Computed values

* BaGd₂NiO₅ (Immm): PET-OMat-S (machine-learned potential) average volume per atom 14.4 A^3/atom [lab value: volume = 14.07 Å³/atom (diffraction)]
* cubic boron nitride, shear strain of +3.6% between the [110] and [001] directions: RS-DDH calculated minimum direct band gap 10.37 eV, median optical excitation energy 14.64 eV [lab value: BN (hexagonal (layered), P63/mmc): smallest direct gap = 6.42 eV (film, 300 K, photocurrent excitation spectroscopy)]